DFT results

CoGe2Ni3Si2 [Amm2], cobalt-site platinum (Pt_{Co}), on 1 of 4 sublattice sites
functional: r2SCAN+rVV10
N(E) within ~0.4 eV of E_F: 0.205 states/eV per atom

Hf5Te4 [I4/m]
functional: LDA
N(E) within ~0.4 eV of E_F: 0.591 states/eV per atom

(010) Li2O3Pt surface [C2/m], 9.0 Å thin film
functional: HSE06
valence band maximum below the vacuum level: 6.01 eV

Mg2Si [Fm-3m], neutral Mg vacancy, 48-atom cell, Si-rich
functional: WC
remark: doubtful: it includes the strain energy of another functional's geometry
E_f: 1.63 eV

BiS2 [C2/m], Sb substituting for Bi (site 1 of 2), 1 in 12
functional: HSE06+D3(BJ)
computed width of the largest electronic gap close to E_F: 1.702 eV
computed ε(lowest unoccupied) − ε(highest occupied): 1.702 eV
experimental value: undoped BiS2 (C2/m): optical gap 1.1 eV (at an unstated temperature, by UV-Vis-NIR spectroscopy)

Nb4SiZn [P4/mcc], neutral niobium vacancy (V_{Nb}), 24-atom host supercell
functional: r2SCAN+D3(BJ)
N(E) within ~0.4 eV of E_F: 0.694 states/eV per atom

Sr2SnO4 [P42/ncm]
functional: HSE06
enthalpy of formation: -2.48 eV per atom

GeNbSc [I4/mmm], neutral germanium vacancy (V_{Ge}), 30-atom supercell, referenced to the pure elements
functional: HSE06
remark: doubtful: it includes the strain energy of another functional's geometry
E_f: 3.60 eV

Ca4N8TaZr3 [R-3m], nitrogen-site phosphorus (P_{N}) (next to 3 Ca and 3 Zr), on 1 of 16 sublattice sites
functional: r2SCAN
substitutional energy: 3.00 eV

(101) HfNb2Si2 surface [P4/mbm], 10.8 Å thin film
functional: PBEsol
work function Φ: 3.80 eV

Br6CdV2 [C2/m], sheet, 2 layers thick
functional: LDA
remark: not the ground state
maximum local spin moment: 2.594 μ_B

RbI3 [Pnma], Cs substituting for Rb, 1 in 8
functional: r2SCAN
substitutional energy: -0.19 eV

NaSrBi [P-62m]
functional: PET-OMAD-S (machine-learned potential)
enthalpy of formation: -0.76 eV per atom

(110) VW3 surface [Fm-3m], 6.6 Å thin film
functional: HSE06
remark: doubtful
N(E) within ~0.2 eV of E_F: 0.596 states/eV per atom

Ag7Cu [P-1], neutral silver vacancy (V_{Ag}) (site 4 of 4), 24-atom host supercell
functional: r2SCAN
remark: doubtful: the k-mesh, or the interpolation on it, may be too coarse
N(E) within ~0.4 eV of E_F: 0.243 states/eV per atom

ZrV2O7 [Pa-3], Ir substituting for V, 1 in 8
functional: r2SCAN
lattice parameter a: 8.920 Å
doped-site bond distance d_avg, averaged over the 4 nearest neighbours: 1.823 Å
change in average atomic volume: 0.126 %

BiSbSeTe2 [Cm], sheet, 2 layers thick
functional: HISS
remark: doubtful
valence band maximum below the vacuum level: 5.36 eV

MoTa3W3 [Cm], neutral tantalum vacancy (V_{Ta}) (site 1 of 3), 28-atom host supercell
functional: BEEF-vdW
N(E) within ~0.4 eV of E_F: 0.687 states/eV per atom

(110) NiTi2W surface [P4/mmm], 10.9 Å thin film
functional: r2SCAN
work function Φ: 4.40 eV

Cd2Hg3Zn3Te8 [P-4], Ga substituting for Zn (site 2 of 2), 1 in 6
functional: PET-OMAD-S (machine-learned potential)
substitutional energy: 0.34 eV

Tl2MnCl2Br4 [I4/mmm]
functional: HSE06
electron band mass: 0.54 mₑ

AgAsS [Pnma]
functional: PET-OMat-S (machine-learned potential)
mean atomic volume: 24.1 A^3/atom

AlY2Zn [Fm-3m]
functional: HSE06
N(E) within ~0.4 eV of E_F: 0.475 states/eV per atom

Co2CuNi2 [P-3m1]
functional: EAM (force field)
c44: 60.07 GPa
ν_H: 0.310
longitudinal wave velocity of the polycrystalline aggregate: 5.377 km/s
speed of sound (shear waves, polycrystal): 2.820 km/s
Debye temperature from elastic wave velocities: 419.9 K